First-principles data

crystal & space group & system & experiment & functional & volume [Å³ per atom] \\
\hline
strontium orthostannate & P4$_2$/ncm, No. 138 & +1.2% biaxial strain in the (001) plane & - & PET-OMAD-S (machine-learned potential) & 15.0 \\
C$_8$H$_5$ClN$_2$O$_6$ & P$\bar{1}$, No. 2 & - & volume 11.34 Å³/atom (93 K, diffraction) & rVV10 & 11.0 \\